DFT results

| Crystal | Space group | Case | Method | Remark | Result | experimental value |
|---|---|---|---|---|---|---|
| ordered Sr0.5Ca0.5Cl2 | R-3m | - | DFT-PBE | - | harmonic average of the effective mass of holes over crystal directions 1.087 mₑ | - |
| wolframite-type ZnWO4(001) surface | - | 7.5 Å film | DFT-PBE | - | valence band maximum below the vacuum level 7.56 eV | - |
| HfZrTi2N4 | Pmmm | neutral Hf vacancy, 32-atom cell | DFT-PBEsol | - | mean outward displacement of first-shell atoms from the defect site 0.019 Å; maximum host-atom displacement 0.123 Å | - |
| β-LiGaO2(100) surface | - | 10.8 Å film | PW91 | - | valence band maximum below the vacuum level 5.73 eV | - |
| B2 CoFe | Pm-3m | - | SevenNet-0 (machine-learned potential) | - | volume 11.5 Å^3/atom | volume 11.66 Å³/atom (diffraction) |
| ordered TiGe0.5Si1.5(010) surface | P2/c | 8.3 Å film | DFT-PBE | doubtful: it includes the strain energy of another functional's geometry | surface formation energy 1.39 J m-2 | - |
| hexagonal CdSe(11-20) surface | - | 8.6 Å film | HSE06@PBE | - | EA 4.00 eV | CdSe (hexagonal, P63mc): electron affinity 4.95 eV |
| HfZrN2 | P4/nmm | neutral Zr vacancy, 32-atom cell, from the pure elements | DFT-PBE | doubtful: it includes the strain energy of another functional's geometry | E_form 2.35 eV | - |
| KLiMnO2 (potassium lithium manganese oxide) | C2/m | neutral lithium vacancy (V_Li), 30-atom cell, from the pure elements | DFT (LDA) | - | E_form 1.34 eV | - |
| CaMg9Co2 | P6/mmm | - | revPBE | - | calculated energy band gap 0.00 eV | - |
| C3 Ge2 Si6 Sn1(010) surface | Cm | 5.4 Å film | DFT-PBE | - | electron work function 5.14 eV | - |
| 4H-SiC(10-10) surface | P63mc | 5.4 Å film, hydrogen-capped | HSE06@PBE | - | valence band maximum below the vacuum level 5.72 eV | - |